formula & symmetry & system & functional & remark & result & lab value \\
\hline
Cs2KMg2Te4Tl & Cm, monoclinic & +4.5% [100]/[010] shear strain & HSE06 & - & mean nearest-neighbor separation 3.097 Å; shortest bond length from K to its first coordination sphere 3.355 Å; maximum first-shell bond length around potassium 4.001 Å & - \\
Al5Sb3Se3 & Pmm2, orthorhombic & uniaxial strain ε = +2.4% along [010] & HSE06 & - & unit-cell parameter a 4.161 Å; b 12.75 Å; c-axis lattice parameter 5.971 Å; mass density 3.862 g/cc; mean nearest-neighbor separation 2.476 Å; shortest bond length from Se to its first coordination sphere 2.331 Å & - \\
Hf2O8SiZr & P-42m, tetragonal & - & PBEsol & doubtful: two programs disagree under PBEsol & k at 193 nm 0.962 & - \\
C14H12F4At2N2 & P21/c, monoclinic & - & r2SCAN+D4 & doubtful & directional harmonic mean hole mass ⟨1/mh*⟩⁻¹ 4.503 m_0 & - \\
C10H8As3O6Nb & C2 & - & rVV10 & - & min. optical phonon freq. at Γ (imag. as negative) -109.0 cm-1 & - \\
AlB2N2P & P3m1, trigonal & - & LDA & - & calculated bandgap energy 0.33 eV & - \\
intermetallic TiAu2 & I4/mmm, tetragonal & ε_biax = +1.5% in the (110) plane, all other strains zero & PBEsol & - & net magnetization 0.11 Bohr magnetons per atom & - \\
Cr & Im-3m & +0.5% biaxial strain in the (001) plane & r2SCAN & - & volume 11.3 Å³/atom & unstrained Cr (Im-3m): volume = 11.99 Å³/atom (diffraction) \\